Computed values

Within DFT-HSE06, aluminium monoxide (space group Imm2) ((010) in-plane biaxial strain of -3%, no out-of-plane cell relaxation) (remark: doubtful) is found to have an electron effective mass m* of 0.62 m_0.
Within DFT-PBEsol, CuScBaSe3 (space group Cmcm) (uniaxial strain ε = +3% along [100]) is found to have an electron effective mass m* of 0.70 m_0.
C14H4S12 (space group P21) was studied in r2SCAN+D3(BJ), where its harmonic average of the effective mass of holes over crystal directions equals 1.149 m_0.
BiGaTe2 (space group P-1) was studied in DFT-r2SCAN, where its atomic volume equals 31.2 Å³ per atom.
W3VHf2 (space group P4/mmm) was studied in r2SCAN+SOC, where its atomic volume equals 17.1 Å³ per atom.
B8 barium oxide was studied in revM06, where its theoretical Eg^dir equals 5.431 eV and its median energy of optical transitions equals 11.02 eV. When BaO (NaCl type, Fm-3m) is measured, the smallest direct gap is 3.98 eV (single crystal, 2 K, direct gap at X point).
Within SevenNet-0 (machine-learned potential), Cu2BeGeS4 (space group Ama2) is found to have a polycrystalline shear modulus in the Voigt-Reuss-Hill approximation of 27.00 GPa, an E_VRH of 72.25 GPa, an ω_max(Γ) of the simulation cell of 506.2 cm⁻¹, an energy difference ΔE with respect to the I-4 ordered configuration of 29.91 meV/atom, a VRH Poisson's ratio of 0.338 and a polycrystalline longitudinal elastic wave velocity vl of 5.279 km/s.
CrVO4-type PVO4 (↑↓↑↓ spin order) was studied in PBEsol+U, where its highest spin magnetic moment among all atomic sites equals 1.897 μ_B and its ΔE vs. the state converged from a ferromagnetic initial guess equals -14.97 meV per V atom. Experiment gives PVO4 (Cmcm) an ordered moment of 0.8 μB (for V, at 2 K, by neutron diffraction, on a powder).
Within SOGGA, PtPdSi2 (space group P4mm) (uniaxial strain ε = +1% along [100]) is found to have an atomic volume of 14.0 Å³ per atom.
Within r2SCAN+rVV10, MoCdF6 (space group R-3) (-0.8% (0001) biaxial strain) is found to have a theoretical electronic band gap of 0.54 eV.
Within DFT-HSE06, Co3U (space group R-3m) is found to have a density of states within about 0.4 eV of the Fermi energy of 0.736 states/eV per atom.
Within DFT-HSE06, Ga3AlSe4Te2 (space group Cm) is found to have a theoretical electronic band gap of 1.74 eV.
Zr2CoPdSi2 (space group C2/m) was studied in DFT-PBEsol, where its atomic volume equals 15.3 Å³ per atom.
RhIrSc3Ge (space group I4/mmm) was studied in PET-MAD-S 1.6 (machine-learned potential) (remark: doubtful: it relaxed to a cell whose proportions differ from the given one's by over 8%), where its compression modulus equals 123 GPa.
Within DFT-HSE06, Ga3In3Sb5As (space group Pm) is found to have an E_form of -0.17 eV atom⁻¹.
Within r2SCAN+D3(BJ), wurtzite cadmium selenide is found to have a compression modulus of 54 GPa. In experiments on it, the bulk modulus is 55 GPa.
CrMn2ZnO6 (space group R3) (+1.5% (0001) biaxial strain) was studied in SOGGA11 (remark: doubtful: the average over energy may be far from the value at the Fermi level itself, and can even change the other way), where its density of states within about 0.2 eV of the Fermi energy equals 0.283 states/eV per atom and its DOS spin polarization near EF equals 88.05 %.
Within AFQMC, SbSeCl (space group P21/m) is found to have a cohesive energy of 2.793 eV atom⁻¹.
orthorhombic perovskite yttrium scandate (uniaxial strain ε = -2% along [001]) was studied in GW (G0W0 from r2SCAN), where its absorption edge at α = 10 μm⁻¹ equals 7.176 eV, its reflectance R at λ = 589 nm equals 10.66 %, its refractive index at a wavelength of 589 nm equals 1.969, its absorption index k at 589 nm equals 0.000, its refractive index at a wavelength of 193 nm equals 2.402 and its absorption index k at 193 nm equals 0.000.
Within BLYP, hcp copper is found to have a density of states within about 0.2 eV of the Fermi energy of 0.331 states/eV per atom and a mean Fermi speed of 10.30 10⁵ m/s.
Within TPSS, CrLiSe2 (space group P-3m1) is found to have an atomic volume of 18.1 Å³ per atom.
Within DFT-PBEsol, TaMoSi3C5 (space group R3m) is found to have a D_calc of 6.056 g/cm^3, an average nearest-neighbor distance of 1.926 Å, a lattice parameter along the a axis of 3.134 Å, a c of 40.74 Å and a mean distance d_avg of the 4 nearest atoms from the Ta site of 2.067 Å.
Within DFT-r2SCAN, FeV2 (space group P-3m1) is found to have an atomic volume of 11.9 Å³ per atom.
Gd3S2F4 (space group I4/mmm) (uniaxial strain ε = -1.5% along [001]) was studied in DFT-r2SCAN, where its DOS spin polarization near EF equals -92.23 % and its highest spin magnetic moment among all atomic sites equals 6.686 μ_B.
Within DFT (LDA), Heusler AlCo2Ti (uniaxial strain ε = +2% along [001]) is found to have a theoretical electronic band gap of 0.00 eV.
Within DFT-r2SCAN, TaAl2C2 (space group C2/m) (atomic ordering with C2/m symmetry) is found to have an E_form of -0.03 eV atom⁻¹.
Within N12, AlZr4CN4 (space group Imm2) (constrained to the Zr4CrCN4 lattice) is found to have a density of states within about 0.2 eV of the Fermi energy of 0.238 states/eV per atom.
Ni2Pd2Co (space group I4mm) was studied in DFT (LDA), where its density of states within about 0.2 eV of the Fermi energy equals 1.382 states/eV per atom, its DOS spin polarization near EF equals -71.69 % and its highest spin magnetic moment among all atomic sites equals 1.767 μ_B.
Within HISS, Ge4Si7C (space group P3m1) (-1.5% (0001) biaxial strain) is found to have a theoretical electronic band gap of 0.31 eV.
MgCa5Te5S (space group Cm) (+0.75% (100) biaxial strain) was studied in DFT-PBEsol, where its atomic volume equals 29.2 Å³ per atom.
Ti2LuYO6 (space group P-3m1) (constrained to the YLuAl2O6 lattice) was studied in DFT-r2SCAN, where its average nearest-neighbor distance equals 1.978 Å and its mean distance d_avg of the 5 nearest atoms from the Ti site equals 1.947 Å.
Ag3Ti2 (space group I4/mmm) (under an applied pressure of 5 GPa) was studied in DFT-r2SCAN, where its density of states within about 0.2 eV of the Fermi energy equals 0.596 states/eV per atom, its DOS spin polarization near EF equals -0.25 % and its highest spin magnetic moment among all atomic sites equals 0.885 μ_B.